Within DFT (r2SCAN), an atomically thin sheet of IPZn₂ (remark: doubtful) is found to have an E_vac − E_VBM of 4.04 eV.
Within PBE+D3(BJ), cubic perovskite lanthanum aluminate (under uniaxial strain of -1.5% in the [110] direction) is found to have a mean atomic volume of 10.8 Å^3/atom. Experiment gives unstrained LaAlO3 (Pm-3m) a volume of 11.11 Å³/atom (diffraction).
An atomically thin sheet of hafnium diselenide was studied in DFT (r2SCAN), where its E_vac − E_VBM equals 5.95 eV.
Ge₃Si in P3m1, no. 156 (sheared by +2.25% between the [0001] and [11-20] axes) was studied in DFT-PBEsol, where its mean NN distance equals 2.420 Å, its d_min(Si–first shell) equals 2.413 Å and its longest Si bond length in the first coordination shell equals 2.424 Å.
Within DFT-PBE, Co₂CuNi in I4/mmm, no. 139 is found to have a formation energy of 0.10 eV/atom.
perovskite barium zirconium sulfide ((100) biaxial strain, ε = +1%) was studied in DFT (r2SCAN) (remark: doubtful), where its static ε_r equals 28.2. Experiment gives unstrained BaZrS3 (distorted perovskite (GdFeO3 type), Pnma) a static permittivity of 80 (single crystal, impedance spectroscopy).
Within DFT-PBE, V6FePd in Pm-3 is found to have a mean atomic volume of 13.2 Å^3/atom.
Within DFT-PBEsol, LaO₆RuSr₂ in R-3, no. 148 (remark: not the ground state) is found to have a mass per unit volume of 5.852 g/cm^3, a mean NN distance of 2.104 Å, a cell parameter a of 5.996 Å and a unit-cell edge length c of 13.98 Å.
Within SevenNet-l3i5 (machine-learned potential), GeO₆SnZn₂ in R3, no. 146 ((0001) biaxial strain, ε = -1.5%) is found to have an E_strain of 5.730 meV/atom and a ⟨σ_∥⟩ (tension positive) of -5.719 GPa.
Within DFT (r2SCAN), CrNb2O7 in Cm is found to have a net magnetization of 0.20 μB/atom.
Within DFT-PBE, tetragonal zirconia (remark: doubtful) is found to have a softest optical mode frequency at q = 0 (negative if unstable) of 73.17 cm^-1 and an extraordinary minus ordinary refractive index of -0.158. In experiments on ZrO2 (baddeleyite, P21/c), the size of the birefringence is 0.07 (greatest minus least index).
MgIn3 in P4/mmm (started as P4/mmm) was studied in DFT (LDA), where its mean atomic volume equals 23.7 Å^3/atom.
Hg₆S₅Se in P3m1, no. 156 was studied in DFT (LDA), where its mass per unit volume equals 7.928 g/cm^3, its mean NN distance equals 2.528 Å, its cell parameter a equals 4.144 Å, its unit-cell edge length c equals 20.32 Å and its ⟨d_NN⟩ (Hg site, 4-fold coordination) equals 2.539 Å.
LaSc in P4/mmm, no. 123 ((001) biaxial strain, ε = -2%) was studied in DFT (LDA), where its mean atomic volume equals 26.9 Å^3/atom.
Zr3PtS8 in R-3m (-1% biaxial strain in the (11-20) plane) was studied in DFT-PBE, where its directional harmonic mean hole mass ⟨1/m_h*⟩⁻¹ equals 0.624 mₑ, its E_strain equals 1.266 meV/atom and its ⟨σ_∥⟩ (tension positive) equals -0.824 GPa.
Al₂As₂GaSb in I-4m2, no. 119 (6 GPa) was studied in r2SCAN+D3(BJ), where its mean atomic volume equals 22.9 Å^3/atom.